monoclinic Ta2W2C3 [C2/m] by HSE03 → atomic volume 11.7 Å³/atom
tetragonal Zn2CoY3 [P4/mmm] by optPBE-vdW → atomic volume 21.6 Å³/atom
monoclinic BeSb2 [P21/c], at p = 5 GPa by DFT-PBEsol → atomic volume 23.9 Å³/atom
CuTeBiSe [R3m] by mBEEF → atomic volume 31.1 Å³/atom
orthorhombic Ga2InSb3 [Imm2] by PET-OMat-S (machine-learned potential) → atomic volume 32.1 Å³/atom
Cr2B [I4/mcm], at 4.5 GPa by r2SCAN-L → atomic volume 9.1 Å³/atom [expt.: Cr2B (I4/mcm) at ambient pressure: volume 9.67 Å³/atom (diffraction)]
cubic AuPt2 [Fd-3m] by DFT (LDA) → atomic volume 16.4 Å³/atom
AgFe2SbTe4 [C2] by DFT-r2SCAN → atomic volume 31.9 Å³/atom
monoclinic C4H10N2S4 [P21/c] by HSE06+D3(BJ) → atomic volume 12.2 Å³/atom
orthorhombic Cd2Sn2S3Se [Pmm2] by DFT-r2SCAN → atomic volume 30.4 Å³/atom
monoclinic ZnLi2SiS2Te2 [C2] by DFT-PBEsol → atomic volume 22.9 Å³/atom
orthorhombic VTiHf2O8 [Pmmn] by DFT-r2SCAN → atomic volume 11.3 Å³/atom